Computed values

compound, space group, case, lab value, functional, volume [Å³ per atom]
pyrite-type silicon dioxide, -, at 6 GPa, SiO2 (P3121) at ambient pressure: volume = 12.58 Å³/atom (diffraction), HSE, 7.1
MgAgAl, "Imma, No. 74", -, -, HISS, 18.3
Ni8AgAu, P2/m, -, -, EAM (force field), 12.4
LiMgGaO3, "Imm2, No. 44", -, -, GGA-PBEsol, 8.9
YHf2N3, I4/mmm, -, -, r²SCAN, 12.5
Lu2InSn3O6, "C2/m, No. 12", biaxially strained by -2% in the (010) plane, -, SevenNet-l3i5 (machine-learned potential), 15.7
BaPdZn2, "R-3m, No. 166", biaxially strained by +3.6% in the (0001) plane, -, HSE12s+SOC, 26.2
NbAl7, "Fm-3m, No. 225", -, -, GGA-PBEsol, 16.0